Calculated properties

CuAl3 [C2/m]; HSE12s+SOC; calculated energy band gap 0.00 eV
ordered AlAs0.2Sb0.8 [R3m], -1.6% biaxial strain in the (0001) plane; r²SCAN; strain energy 6.000 meV atom⁻¹; direction-averaged in-plane stress σip (positive for tension) -2.180 GPa
KNO3 [R32]; GGA-PBEsol; volume per atom 17.1 Å³ per atom; vs measured: KNO3 (R3m): volume 15.04 Å³/atom (123 K, diffraction)
YMn2SnSi [Cmcm]; r²SCAN+SOC; net magnetic moment μ 1.46 μ_B/atom
Sn2Ge2SSe3 [R3m], +0.75% uniaxial strain along [11-20]; GGA-PBEsol (remark: doubtful: it relaxed to a cell whose proportions differ from the given one's by over 8%); strain energy 0.269 meV atom⁻¹; σ (uniaxial, tension positive) 0.496 GPa
wurtzite boron arsenide [P63mc], at 16 GPa; PET-OMAD-S+D3(BJ) (machine-learned potential); volume per atom 12.1 Å³ per atom; vs measured: BAs (F-43m) at ambient pressure: volume 13.63 Å³/atom (diffraction)
zinc orthostannate [Cmmm]; rSCAN (remark: doubtful: it includes the strain energy of another functional's geometry); E_f -1.73 eV/atom
HfSSe [P3m1], at 0.5 GPa; DFT-LDA; calculated energy band gap 0.00 eV
chalcopyrite silver gallium selenide [I-42d], +2.4% uniaxial strain along [110]; PET-OMAD-S+D3(BJ) (machine-learned potential); volume per atom 23.6 Å³ per atom; vs measured: unstrained AgGaSe2 (I-42d): volume 24.26 Å³/atom (diffraction)
SrCa2Bi2 [P-3m1]; r²SCAN+SOC; volume per atom 38.1 Å³ per atom
PbGeTe4 [I422], +1% biaxial strain in the (001) plane, other dimensions held; HSE; lowest ω_opt(Γ) (< 0 if imaginary) -111.0 cm⁻¹
Ti2Al [I4/mcm]; r²SCAN+rVV10; calculated energy band gap 0.00 eV
Ag2CdPbS2Se2 [Fmm2], +1.2% shear strain between [100] and [010]; GGA-PBEsol; lowest ω_opt(Γ) (< 0 if imaginary) 30.89 cm⁻¹
Sc2CuPd [Fm-3m]; SCAN; DOS within ~0.2 eV of EF 0.642 states/eV per atom; average Fermi velocity 5.601 10⁵ m/s
Ag5Al [P4/mmm], -1.5% uniaxial strain along [100]; GGA-PBEsol; volume per atom 16.3 Å³ per atom
CrNi4 [I4/m]; HSE (remark: without LO-TO splitting); top zone-centre optical mode 292 cm⁻¹